{"formula": "Be1 Cd1 Se2", "sg": "Cm, monoclinic", "case": "lattice parameters set to MgBeSe2 values", "xc": "DFT (r2SCAN)", "calculated E_gap [eV]": 2.2}
{"formula": "Si7 Sn3", "sg": "Imm2, orthorhombic", "xc": "hybrid DFT (HSE06)", "density of states within about 0.2 eV of the Fermi energy [states/eV per atom]": 0.046}
{"formula": "Li5 Na3 Te4", "sg": "P-43m, cubic", "xc": "hybrid DFT (HSE06)", "calculated E_gap [eV]": 3.5}
{"formula": "anticotunnite dilithium sulfide", "case": "-1% biaxial strain parallel to (100)", "xc": "DFT-PBEsol", "calculated E_gap [eV]": 3.7}
{"formula": "Nb1 Ni1 Pt2", "sg": "Pmmn, orthorhombic", "xc": "DFT (r2SCAN)", "mean atomic volume [A^3/atom]": 15}
{"formula": "Al1 Mn2 Si1", "sg": "Immm, orthorhombic", "xc": "optB88-vdW+SOC", "net magnetization [μB/atom]": 1.0}
{"formula": "RbC2O2", "sg": "C2/m", "xc": "DFT-PBEsol", "remark": "without LO-TO splitting", "maximum zone-center phonon frequency (no LO-TO splitting) [cm-1]": 1782}
{"formula": "TaVMo2", "sg": "Cmmm", "xc": "optPBE-vdW", "ΔH_f [eV atom⁻¹]": -0.1}
{"formula": "Cs2K2ZnSb2", "sg": "R-3m", "xc": "DFT-PBEsol", "remark": "doubtful", "mean high-frequency relative permittivity": 5.511, "direction-averaged n(0)": 2.348}
{"formula": "aluminium antimonide (AlSb)", "sg": "P4_2/mnm, tetragonal", "xc": "MACE-MPA-0+D3(BJ) (machine-learned potential)", "remark": "without LO-TO splitting", "maximum zone-center phonon frequency (no LO-TO splitting) [cm-1]": 310, "measured": "AlSb (F-43m): highest zone-centre phonon 319 cm⁻¹ (infrared reststrahlen reflectivity)"}
{"formula": "Al5 Rh3 Ru2", "sg": "P4/mmm, tetragonal", "xc": "MACE-MPA-0 (machine-learned potential)", "B_0 [GPa]": 202}
{"formula": "Pt1 Se4 Ti1", "sg": "P-3m1, trigonal", "xc": "HSE06+D3(BJ)", "calculated E_gap [eV]": 0.0}
{"formula": "Ag2 In2 S1 Se3", "sg": "Pm, monoclinic", "xc": "PET-OMat-S (machine-learned potential)", "remark": "without LO-TO splitting", "maximum zone-center phonon frequency (no LO-TO splitting) [cm-1]": 316}
{"formula": "Ag2CuVTe4", "sg": "P-42m", "xc": "PET-OMAD-S (machine-learned potential)", "B_0 [GPa]": 20}
{"formula": "Be1 Mg3 O4", "sg": "I-42m, tetragonal", "xc": "MS-PBEl", "mean atomic volume [A^3/atom]": 11}
{"formula": "Cd1 Hg4 Mg2 S7", "sg": "R3m, rhombohedral", "case": "+0.5% biaxial strain parallel to (0001)", "xc": "DFT (r2SCAN)", "ΔE vs. the undeformed cell [meV/atom]": 0.385, "⟨σ_∥⟩ (tension positive) [GPa]": 0.488}
{"formula": "Ag1 Cu1 O4 Sr2", "sg": "C2/m, monoclinic", "xc": "HSE12", "calculated E_gap [eV]": 1.7}
{"formula": "Ir1 La1 Zn1", "sg": "P-6m2, hexagonal", "case": "uniaxial [1-100] strain of +1.6%", "xc": "HSEsol", "density of states within about 0.2 eV of the Fermi energy [states/eV per atom]": 0.406, "mean Fermi speed [10⁵ m/s]": 4.870, "ΔE vs. the undeformed cell [meV/atom]": -0.490, "stress along the uniaxial loading direction (positive for tension) [GPa]": -0.753}
{"formula": "B1 scandium monoselenide", "case": "(110)-plane biaxial strain: +1.5%, cell clamped out of plane", "xc": "DFT (r2SCAN)", "mean nearest-neighbor separation [angstrom]": 2.751, "d_min(Se–first shell) [angstrom]": 2.751, "d_max from Se to its first coordination shell [angstrom]": 2.771}
{"formula": "NaLi2As", "sg": "R3m", "xc": "DFT (r2SCAN)", "mean atomic volume [A^3/atom]": 21}
{"formula": "Ag1 C1 Mn1 Sc2", "sg": "P4/mmm, tetragonal", "xc": "DFT (LDA)", "density of states within about 0.4 eV of the Fermi energy [states/eV per atom]": 0.808, "highest spin moment of any atom [μB]": 2.267}
{"formula": "Ba1 Pd2 Sn2", "sg": "C2/m, monoclinic", "xc": "HSEsol", "density of states within about 0.2 eV of the Fermi energy [states/eV per atom]": 0.444}
{"formula": "Ba3Sc4O9", "sg": "R-3", "case": "+1.5% biaxial strain in the (11-20) plane", "xc": "rigid-ion Morse (force field)", "mean atomic volume [A^3/atom]": 15}
{"formula": "Al1 Ga2 P2 Sb1", "sg": "Cm, monoclinic", "case": "+2% biaxial strain parallel to (100)", "xc": "QSGW", "calculated E_g^dir [eV]": 1.827}